ordered Si0.5Ge0.5 (P3m1, No. 156)
functional: GFN1-xTB (tight binding)
incompressibility: 76 GPa

BiSbTe3, sheet, +1.5% biaxial strain in its plane
functional: PBE+D3(BJ)
theoretical E_gap: 0.68 eV

ordered MnSe0.5Te0.5 (P-6m2, No. 187)
functional: GGA-PBE
remark: not the ground state
cell volume per atom: 21.1 A^3/atom

intermetallic CuIr (P-6m2, No. 187)
functional: PET-OMAD-S (machine-learned potential)
formation energy: 0.10 eV/atom

Al2B3N3P2 (Cm, No. 8)
functional: LDA
directionally averaged hole effective mass (harmonic mean): 0.449 m_e

SnGe3Se4 (C2/m)
functional: GGA-PBEsol
cell volume per atom: 22.6 A^3/atom

CaCrMoO6 (P312)
functional: GGA-PBEsol
net magnetization: 0.22 μB per atom

C2GeRe4SiY2 (Amm2, No. 38), +1.6% biaxial strain in the (001) plane
functional: GGA-PBEsol
cell length a: 7.432 angstrom
b-axis lattice constant: 3.999 angstrom
cell parameter along the c axis: 10.68 angstrom
density: 10.96 g/cm³
mean NN distance: 2.212 angstrom
d_min(Ge–first shell): 2.538 angstrom

GeN4Pb2Zr (Cm, No. 8)
functional: PET-MAD-S 1.6 (machine-learned potential)
cell volume per atom: 16.5 A^3/atom

Co2WMoO8 (cobalt tungsten molybdenum oxide) (P2, No. 3)
functional: HSE03
net magnetization: 0.50 μB per atom

ordered Hf0.5Ti0.5N (P4/mmm, No. 123), at 6 GPa
functional: PET-OMat-S (machine-learned potential)
cell volume per atom: 10.5 A^3/atom

cubic CdS (F-43m, No. 216), +2% uniaxial strain along [001], other dimensions held
functional: GGA-PBEsol
remark: doubtful
static dielectric constant: 10.3
expt.: unstrained CdS (P63mc): static permittivity 9.5 (298 K)

BrGeN, sheet, on the lattice of SnNBr
functional: GGA-PBE
electron affinity χ: 6.19 eV

InGa3PSb3 (R3m)
functional: PET-OMAD-S (machine-learned potential)
incompressibility: 52 GPa

C2SiTi (R3m, No. 160), -1.6% uniaxial strain along [0001]
functional: GGA-PBEsol
minimum optical phonon frequency ω_min at the Γ point (imaginary modes negative): 167.2 cm⁻¹

CaHgH3 (calcium mercury hydride) (R3c, No. 161)
functional: PET-MAD-S 1.6 (machine-learned potential)
elastic constant C11: 62.70 GPa
elastic constant C12: 42.63 GPa
elastic constant C13: 27.69 GPa
elastic constant C33: 45.61 GPa
elastic constant C44: -7.29 GPa

CsSn2Cl5 (cesium tin chloride) (I4/mcm, No. 140), -1% biaxial strain in the (001) plane
functional: GGA-PBE
cell volume per atom: 32.5 A^3/atom
expt.: unstrained CsSn2Cl5 (I4/mcm): volume 30.91 Å³/atom (diffraction)

2H-CSi (P63mc, No. 186), -1.2% biaxial strain in the (10-10) plane
functional: GFN1-xTB (tight binding)
directionally averaged hole effective mass (harmonic mean): 1.095 m_e
E_strained − E_unstrained: 4.791 meV atom⁻¹
mean in-plane stress σ∥ (positive = tensile): -5.722 GPa
expt.: unstrained CSi (6H, P63mc): hole mass 1 m_e

ordered Ga0.2Al0.8P (Cm, No. 8), -2% biaxial strain in the (001) plane
functional: PET-OMAD-S+D3(BJ) (machine-learned potential)
E_strained − E_unstrained: 7.231 meV atom⁻¹
mean in-plane stress σ∥ (positive = tensile): -2.953 GPa

orthorhombic PtSi (Pnma, No. 62), +3% uniaxial strain along [001]
functional: GGA-PBEsol
cell volume per atom: 15.1 A^3/atom
expt.: unstrained PtSi (Pnma): volume 14.95 Å³/atom (diffraction)

V4CP2 (P-62m)
functional: SCAN
density of states N(E) averaged over approximately EF ± 0.4 eV: 0.610 states/eV per atom

HfGe2SiO8 (Pm), +1.6% biaxial strain in the (001) plane, other dimensions held
functional: LDA
remark: doubtful: it includes the strain energy of another functional's geometry
E_strained − E_unstrained: 14.69 meV atom⁻¹

BIn5N4P2 (P3m1, No. 156), -1% biaxial strain in the (0001) plane
functional: GGA-PBEsol
theoretical E_gap: 0.00 eV

Ca3Al2N4 (C2/c)
functional: GGA-PBEsol
electron effective mass: 1.30 m_e